Simulation summary

| crystal | symmetry | case | functional | remark | result | expt. |
|---|---|---|---|---|---|---|
| triclinic Sn2Si7C | P1, triclinic | +2.4% equibiaxial strain in (001) | r²SCAN | - | volume per atom 20.9 Å³ per atom | - |
| trigonal ordered HfS0.5Se1.5 | P3m1, trigonal | -1% equibiaxial strain in (0001) | PBE+D3(BJ) | doubtful: the gap is so narrow that the bands may be crossed or inverted | theoretical bandgap 0.13 eV | unstrained HfS0.5Se1.5 (alloy, P-3m1): band gap = 1.35 eV (300 K, optical absorption edge) |